Simulation summary

| Formula | Symmetry | System | observed | Theory | Remark | Result |
|---|---|---|---|---|---|---|
| GaBNP | #156 | - | - | DFT-PBEsol | - | volume per atom 11.9 Å³/atom |
| alpha-cristobalite GeO2 | P41212 | - | GeO2 (rutile, P42/mnm): band gap = 4.68 eV (10 K, optical absorption) | PBE0@PBE | - | calculated lowest direct bandgap 6.077 eV |
| trisilver phosphide | #194 | - | - | DFT-PBEsol | - | density of states within about 0.2 eV of the Fermi energy 0.190 states/eV per atom |
| HfSSe | - | free-standing 2D crystal, +1% biaxial strain in its plane | - | WC | without LO-TO splitting | top zone-centre optical mode 306 cm⁻¹ |
| Ti₃SnO₈ | #12 | +1.2% biaxial strain in the (001) plane | - | DFT (LDA) | - | unit-cell edge length a 9.297 Å; lattice constant b 6.053 Å; unit-cell parameter c 4.543 Å; mass density 5.069 g/cm^3; mean distance to the closest neighbouring atom 1.953 Å; shortest Sn–neighbor distance in the first coordination shell 2.028 Å |
| Ca2AgSn | Amm2 | - | - | DFT-PBEsol | - | ΔEf -0.49 eV/atom |
| CaY | #221 | -3% uniaxial strain along [110], other dimensions held | - | PET-MAD-S 1.6 (machine-learned potential) | - | frequency of the lowest Γ-point optical mode (negative values denote imaginary frequencies) 172.0 cm⁻¹ |
| Cu3Au-type TiZn₃ | - | on the lattice of VZn3 | - | DFT-PBE | - | magnetization M 0.00 μB/atom |
| InBSb₂ | #156 | - | - | PET-OMat-S (machine-learned potential) | - | bulk modulus B0 45 GPa |
| LaScAl2O6 | I-42m | - | - | DFT-r2SCAN | - | volume per atom 10.2 Å³/atom |
| Pd₃AuCu₄ | #25 | -1% uniaxial strain along [001] | - | DFT-PBEsol | doubtful | stress along the uniaxial loading direction (positive for tension) -1.638 GPa |
| B₆N₅P | #155 | - | - | rev-vdW-DF2 | - | hole conductivity effective mass (directional harmonic mean) 0.482 m_0 |